DFT results

[PBEsol] LaScCo2C2 (P21): E_form = -0.30 eV/atom
[r2SCAN+rVV10] Nb3S4 (P63mc): E_form = -1.22 eV/atom
[r2SCAN+D4] Bi2As2Se3 (R-3m): E_form = -0.24 eV/atom
[r2SCAN] ScFe4Ga8 (I4/mmm): E_form = -0.22 eV/atom
[r2SCAN] CaCuZnMnSe4 (R3m): E_form = -0.98 eV/atom
[r2SCAN] HgGeSb2 (I-42d): E_form = 0.07 eV/atom
[r2SCAN] CrNiC (Pmm2): E_form = 0.11 eV/atom
[r2SCAN] Mo4C (P4/nmm): E_form = 0.01 eV/atom
[r2SCAN+U+rVV10] CoTa2O7 (C222): E_form = -2.44 eV/atom
[r2SCAN] FeAlGe2 (Cmmm): E_form = -0.03 eV/atom
[HSE06] NaTcPO5 (P321): E_form = -1.98 eV/atom
[r2SCANh] cubic BaZrO3 (Pm-3m): E_form = -3.62 eV/atom; vs measured: formation enthalpy = -1780 kJ/mol (298 K, Barin's thermochemical tables)
[r2SCAN+rVV10] Zr2AlSb2 (P21): E_form = -0.55 eV/atom
[r2SCAN] TbFe2Al2B (P4/mmm): E_form = -0.36 eV/atom
[r2SCAN] Sr4ON2 (P-1): E_form = -1.27 eV/atom
[r2SCAN] Nd2PdPb (Pnma): E_form = -0.72 eV/atom